Computed values

With hybrid DFT (HSE06), we obtain for hexagonal YRbTe₂ in #194 a theoretical band gap of 2.09 eV.
Calculations on trigonal BiGeTe₃ in #162 with hybrid DFT (HSE06) yield a theoretical band gap of 0.77 eV.
Calculations on tetragonal SnZnCu₂Se₄ in #121 with hybrid DFT (HSE06) yield a theoretical band gap of 0.61 eV. When SnZnCu2Se4 (I-4) is measured, the band gap is 1.0 eV.
With hybrid DFT (HSE06), we obtain for Pr3Si2O7Cl3 in P21 (remark: 4f levels left out) a theoretical band gap of 6.38 eV.
With r²SCAN+U+rVV10, we obtain for triclinic MgCuP₂O₇ in #2 a theoretical band gap of 2.52 eV.
Calculations on tetragonal MnHg₁₅Cu₃₂O₆₄ in #82 with r²SCAN+U yield a theoretical band gap of 0.40 eV.
With DFT (r2SCAN), we obtain for cubic HgAuLu₂ in #225 a theoretical band gap of 0.00 eV.
With hybrid DFT (HSE06), we obtain for orthorhombic CuSc₄S₂ in #63 a theoretical band gap of 0.00 eV.